Calculated properties

When BaSiCl4F2 (I4/mmm) is calculated with r2SCAN meta-GGA, the volume per atom is 29.6 A^3/atom. We ran EAM (force field) on W5Pt intermetallic (Cmmm, no. 65) (remark: doubtful: it relaxed to a cell whose proportions differ from the given one's by over 8%) and found that its volume per atom is 16.1 A^3/atom. When silver antimonide (AgSb2) (P-3m1, no. 164) is calculated with OFR2, the volume per atom is 24.8 A^3/atom. We ran EAM (force field) on L12 Pd3Ag and found that its volume per atom is 15.2 A^3/atom. When TiRuCu2 intermetallic (P4/mmm, no. 123) is calculated with MACE-MPA-0 (machine-learned potential), the volume per atom is 13.4 A^3/atom. We ran HISS on strontium calcium iridium germanide (SrCaIr4Ge4) (Cmmm, no. 65) and found that its volume per atom is 18.1 A^3/atom. When InGaBi2 intermetallic (P-4m2, no. 115) is calculated with PET-OMAD-S (machine-learned potential), the volume per atom is 34.7 A^3/atom. When HfSi3C4 (P-4m2, no. 115) is calculated with GFN1-xTB (tight binding), the volume per atom is 12.5 A^3/atom. When magnesium zinc oxide (Mg6ZnO7) (R-3m, no. 166) (at 2 gigapascals) is calculated with DFT (PBEsol), the volume per atom is 9.3 A^3/atom. We ran r2SCAN meta-GGA on Li2InAlSe3S (Cm, no. 8) and found that its volume per atom is 23.5 A^3/atom. As measured, TmBi2O4I (P4/mmm) has a volume of 18.01 Å³/atom (diffraction). When TmBi2O4I (P4/mmm) is calculated with DFT (PBEsol), the volume per atom is 17.8 A^3/atom. We ran DFT (PBEsol) on magnesium yttrium aluminum germanide (MgYAlGe2) (P3m1, no. 156) and found that its volume per atom is 21.3 A^3/atom. When sodium lithium bismuth iodide (NaLi2BiI6) (R3, no. 146) (+3% biaxial strain parallel to (0001)) is calculated with AM05, the volume per atom is 37.3 A^3/atom. When NbIr (P4/mmm) is measured, the volume is 15.65 Å³/atom (diffraction). We ran DFT-LDA on NbIr intermetallic (P4/mmm, no. 123) and found that its volume per atom is 15.3 A^3/atom. We ran BEEF-vdW on MnFe2Rh intermetallic (I4/mmm, no. 139) (remark: doubtful: it relaxed to a cell whose proportions differ from the given one's by over 8%) and found that its volume per atom is 13.3 A^3/atom. When YTaO4 (P2/c) is measured, the volume is 12.21 Å³/atom (diffraction). When M-YTaO4 is calculated with MACE-MPA-0 (machine-learned potential), the volume per atom is 12.7 A^3/atom. In experiments on LuIr2 (Fd-3m), the volume is 17.30 Å³/atom (diffraction). When cubic Laves phase LuIr2 is calculated with DFT (PBEsol), the volume per atom is 17.1 A^3/atom. When Cu3Al (I4/mmm) is calculated with r²SCAN+rVV10, the volume per atom is 11.9 A^3/atom. We ran PET-MAD-S 1.6 (machine-learned potential) on TiSiC2 (P3m1, no. 156) (-2% strain applied along the [0001] axis) and found that its volume per atom is 11.6 A^3/atom. We ran vdW-DF2 on CdInPS (R3m) and found that its volume per atom is 28.3 A^3/atom. Experimentally, RbCuC2 (P42/mmc) has a volume of 25.13 Å³/atom (diffraction). When rubidium copper carbide (RbCuC2) (P42/mmc, no. 131) is calculated with MS1, the volume per atom is 26.0 A^3/atom. When MgCdSeTe (R3m) is calculated with DFT (PBEsol), the volume per atom is 30.2 A^3/atom. When CsAlSbH (R3m) is calculated with DFT (PBEsol), the volume per atom is 28.4 A^3/atom. When IrPt intermetallic (Pm-3m, no. 221) is calculated with r2SCAN meta-GGA, the volume per atom is 15.1 A^3/atom. We ran Stillinger-Weber (force field) on Hg5Se4Te (R3m, no. 160) (-2.4% strain applied along the [0001] axis) and found that its volume per atom is 28.9 A^3/atom. When ZrIn2Ga (I4/mmm) is calculated with DFT (PBEsol), the volume per atom is 20.1 A^3/atom. Measurements on unstrained BaS3 (P21212) find a volume of 24.16 Å³/atom (diffraction). When barium sulfide (BaS3) (P-421m, no. 113) (+1% biaxial strain parallel to (001)) is calculated with MACE-MPA-0+D3(BJ) (machine-learned potential), the volume per atom is 25.5 A^3/atom. We ran DFT-LDA on Ni5SbTe2 (I4/mmm, no. 139) (at 2 gigapascals) and found that its volume per atom is 15.5 A^3/atom. We ran DFT (PBEsol) on zirconium manganese cobalt germanide (ZrMnCoGe) (F-43m, no. 216) and found that its volume per atom is 13.3 A^3/atom. When Pt5AlSn (P4/mmm) is calculated with r²SCAN+SOC, the volume per atom is 16.7 A^3/atom. When HfAuCu4 (F-43m) (+2% biaxial strain in the (001) plane) is calculated with DFT (PBEsol), the volume per atom is 13.7 A^3/atom. We ran DFT-LDA on SbSeBr (R3m) and found that its volume per atom is 28.4 A^3/atom.